Computed values

rhombohedral Al4C3 (R-3m) by r2SCAN+rVV10 → lattice thermal conductivity along a at 300 K by the Boltzmann equation in r2SCAN 29.50 W/(m K), lattice thermal conductivity along b at 300 K by the Boltzmann equation in r2SCAN 29.50 W/(m K), lattice thermal conductivity along c at 300 K by the Boltzmann equation in r2SCAN 28.79 W/(m K), free path beyond which half of the heat is carried at 300 K by the Boltzmann equation in r2SCAN 56.3 nm, mean lattice thermal conductivity with one isotope of each element at 300 K by the Boltzmann equation in r2SCAN 29.32 W/(m K), share of the heat-carrying phonons' scattering that is by four-phonon collisions at 300 K by the Boltzmann equation in r2SCAN 4.0 %
zinc-blende gallium antimonide (F4̄3m, no. 216) by r2SCAN+rVV10 → lattice thermal conductivity along a at 300 K by the Boltzmann equation in r2SCAN 37.86 W/(m K), lattice thermal conductivity along b at 300 K by the Boltzmann equation in r2SCAN 37.86 W/(m K), lattice thermal conductivity along c at 300 K by the Boltzmann equation in r2SCAN 37.86 W/(m K), free path beyond which half of the heat is carried at 300 K by the Boltzmann equation in r2SCAN 487.6 nm, mean lattice thermal conductivity with one isotope of each element at 300 K by the Boltzmann equation in r2SCAN 38.83 W/(m K), share of the heat-carrying phonons' scattering that is by four-phonon collisions at 300 K by the Boltzmann equation in r2SCAN 22.0 %; vs experiment: thermal conductivity = 0.35 W/(cm K) (cubic, 298 K), thermal conductivity = 0.35 W/(cm K) (zincblende, 300 K)
manganese orthoborate (Pnnm, no. 58) by DFT-r2SCAN (remark: without scattering by spins) → lattice thermal conductivity along a at 300 K by the Boltzmann equation in r2SCAN 3.82 W/(m K), lattice thermal conductivity along b at 300 K by the Boltzmann equation in r2SCAN 3.90 W/(m K), lattice thermal conductivity along c at 300 K by the Boltzmann equation in r2SCAN 3.48 W/(m K), mean lattice thermal conductivity with one isotope of each element at 300 K by the Boltzmann equation in r2SCAN 3.85 W/(m K), lattice thermal conductivity in its best direction at 300 K by the Boltzmann equation in r2SCAN 3.90 W/(m K)
NaCa₂LaF₈ (I4/mmm, no. 139) by DFT-r2SCAN → lattice thermal conductivity along a at 300 K by the Boltzmann equation in r2SCAN 3.35 W/(m K), lattice thermal conductivity along b at 300 K by the Boltzmann equation in r2SCAN 3.35 W/(m K), lattice thermal conductivity along c at 300 K by the Boltzmann equation in r2SCAN 3.24 W/(m K), free path beyond which half of the heat is carried at 300 K by the Boltzmann equation in r2SCAN 13.6 nm, mean lattice thermal conductivity with one isotope of each element at 300 K by the Boltzmann equation in r2SCAN 3.32 W/(m K), share of the heat-carrying phonons' scattering that is by four-phonon collisions at 300 K by the Boltzmann equation in r2SCAN 12.0 %
gallium telluride (R3m, no. 160) by r2SCAN+D4 → lattice thermal conductivity along a at 300 K by the Boltzmann equation in r2SCAN 18.40 W/(m K), lattice thermal conductivity along b at 300 K by the Boltzmann equation in r2SCAN 18.40 W/(m K), lattice thermal conductivity along c at 300 K by the Boltzmann equation in r2SCAN 1.37 W/(m K), share of the heat-carrying phonons' scattering that is by four-phonon collisions at 300 K by the Boltzmann equation in r2SCAN 13.1 %, free path beyond which half of the heat is carried at 300 K by the Boltzmann equation in r2SCAN 115.4 nm, mean lattice thermal conductivity with one isotope of each element at 300 K by the Boltzmann equation in r2SCAN 13.34 W/(m K); vs experiment: GaTe (C2/m): thermal conductivity = 8 W/(m K) (single crystal, 300 K, laser flash)
Pr₂MgGeO₆ (R3̄, no. 148) by DFT-r2SCAN → lattice thermal conductivity along a at 300 K by the Boltzmann equation in r2SCAN 2.30 W/(m K), lattice thermal conductivity along b at 300 K by the Boltzmann equation in r2SCAN 2.30 W/(m K), lattice thermal conductivity along c at 300 K by the Boltzmann equation in r2SCAN 3.27 W/(m K), free path beyond which half of the heat is carried at 300 K by the Boltzmann equation in r2SCAN 5.6 nm, mean lattice thermal conductivity with one isotope of each element at 300 K by the Boltzmann equation in r2SCAN 2.65 W/(m K), share of the heat-carrying phonons' scattering that is by four-phonon collisions at 300 K by the Boltzmann equation in r2SCAN 21.0 %
LuAP perovskite by DFT-r2SCAN → lattice thermal conductivity along a at 300 K by the Boltzmann equation in r2SCAN 10.37 W/(m K), lattice thermal conductivity along b at 300 K by the Boltzmann equation in r2SCAN 11.55 W/(m K), lattice thermal conductivity along c at 300 K by the Boltzmann equation in r2SCAN 11.40 W/(m K), free path beyond which half of the heat is carried at 300 K by the Boltzmann equation in r2SCAN 93.0 nm, mean lattice thermal conductivity with one isotope of each element at 300 K by the Boltzmann equation in r2SCAN 11.14 W/(m K), share of the heat-carrying phonons' scattering that is by four-phonon collisions at 300 K by the Boltzmann equation in r2SCAN 5.8 %; vs experiment: thermal conductivity = 11 W/(m K) (perovskite, single crystal, 298 K, undoped, approximate average of literature data), thermal conductivity = 11 W/(m K) (perovskite, 298 K, undoped, average of literature values)
Ca2ZnAsN (P21/m) by r2SCAN+rVV10 → lattice thermal conductivity along a at 300 K by the Boltzmann equation in r2SCAN 4.36 W/(m K), lattice thermal conductivity along b at 300 K by the Boltzmann equation in r2SCAN 5.71 W/(m K), lattice thermal conductivity along c at 300 K by the Boltzmann equation in r2SCAN 3.07 W/(m K), free path beyond which half of the heat is carried at 300 K by the Boltzmann equation in r2SCAN 45.8 nm, mean lattice thermal conductivity with one isotope of each element at 300 K by the Boltzmann equation in r2SCAN 4.49 W/(m K), share of the heat-carrying phonons' scattering that is by four-phonon collisions at 300 K by the Boltzmann equation in r2SCAN 5.0 %